Computed values

- Al₂B₄As₃PSb₂ [Cm], +1.5% axial strain in the [010] direction: PET-OMat-S (machine-learned potential) volume 18.4 Å³/atom
- Sr₄Sb₂Se [I4/mmm]: SCAN volume 39.0 Å³/atom
- Nb₂Fe₃ [I4/mmm]: DFT (r2SCAN) volume 14.1 Å³/atom
- CsGeF₃ [R3c]: DFT (LDA) volume 18.9 Å³/atom
- H3GaNF3 [Aem2], +1.5% biaxial strain in the (010) plane: PET-OMat-S+D3(BJ) (machine-learned potential) volume 9.4 Å³/atom [experimental value: unstrained H3GaNF3 (Aem2): volume 9.14 Å³/atom (diffraction)]
- ScLu₂TaO₇ [Cmcm]: DFT (PBEsol) volume 12.2 Å³/atom
- Mo₂Ir₃Ni₃ [P-6m2]: DFT (PBEsol) volume 13.1 Å³/atom
- Bi₈Te₃ [R-3m], 8 GPa: DFT (r2SCAN) volume 30.8 Å³/atom
- Na₂TlSbO₄ [I-42m]: hybrid DFT (HSE06) volume 17.3 Å³/atom
- X2 phase Y₂SiO₅, (001) biaxial strain, ε = +1%: DFT (PBEsol) volume 13.4 Å³/atom [experimental value: unstrained Y2SiO5 (C2/c): volume 13.32 Å³/atom (diffraction)]
- Pt10PbGe [Pmmm]: PET-MAD-S 1.6 (machine-learned potential) volume 15.9 Å³/atom
- Ti₂SiAsTe₂ [P-4m2]: optB88-vdW volume 21.5 Å³/atom